ThHg2, (11-20) film, about 7 Å thick, with Zn for the outermost Hg by DFT-PBEsol → avg. NN distance r_NN 2.837 Å, height difference Δz between the highest and lowest atoms 4.652 Å, substituent–host NN distance in the slab 2.780 Å
MoWS2Se2 (Pm), nanosheet, 3 layers thick by HSE06@PBE → valence band maximum below the vacuum level 5.26 eV
hexagonal lanthanum(III) oxide, (001)-oriented surface, d_slab = 12.1 Å by DFT-PBE (remark: doubtful: it includes the strain energy of another functional's geometry) → specific surface energy 0.59 J/m²
AlGaTi4C2 (P-6m2) by DFT-PBEsol → DOS within ~0.4 eV of E_F 0.384 states/eV per atom
ordered Mg0.5Zn0.5O (Cm), (010)-oriented surface, d_slab = 8.2 Å by DFT (LDA) → specific surface energy 1.63 J/m²
rock-salt CaS (Fm-3m) by DFT-r2SCAN → compression modulus 61 GPa [measured: bulk modulus = 64 GPa (high-pressure equation of state)]
NiCoMn2 (P4/mmm) by DFT-PBEsol → compression modulus 184 GPa
ordered In0.5Ga0.5O, nanosheet by DFT-PBEsol (remark: doubtful) → valence band maximum below the vacuum level 7.58 eV
tetrataenite (FeNi) by DFT-PBE → DOS within ~0.4 eV of E_F 0.765 states/eV per atom, spin polarization around the Fermi energy -40.50 %, largest atomic spin magnetic moment 2.635 μ_B [measured: Fe0.5Ni0.5 (alloy, Fm-3m): ordered moment = 2.6 μB (for Fe, neutron diffraction and magnetometry)]
MoN (P63/mmc) by DFT-r2SCAN → DOS within ~0.4 eV of E_F 0.374 states/eV per atom
Nb2BP (P63/mmc), (11-20)-oriented surface, d_slab = 6.7 Å by PET-MAD-S 1.6 (machine-learned potential) → specific surface energy 3.00 J/m²
RuNiGe2 (P21) by SevenNet-l3i5 (machine-learned potential) (remark: without LO-TO splitting) → highest phonon wavenumber at q = 0 (without LO–TO splitting) 280 cm^-1
Zn2InAl3O8 (Cm) by MACE-MPA-0 (machine-learned potential) → polycrystalline shear modulus in the Voigt-Reuss-Hill approximation 70.88 GPa, E_VRH 187.6 GPa, maximum zone-centre vibrational frequency of the computational cell 668.9 cm^-1, Poisson's ratio (Hill) 0.324, longitudinal acoustic velocity (polycrystalline average) 7.381 km/s, shear sound speed (polycrystalline) 3.770 km/s
PtSeS (P21/c) by DFT-PBE (remark: doubtful: it includes the strain energy of another functional's geometry) → ΔE_f -0.27 eV atom⁻¹
PbBrI (R3m), nanosheet, 1 ML by DFT-r2SCAN (remark: doubtful) → electron affinity χ 3.92 eV
zinc blende gallium(III) antimonide, Sn_Sb, 1/16 substitution by HSE03 → largest atomic spin magnetic moment 0.067 μ_B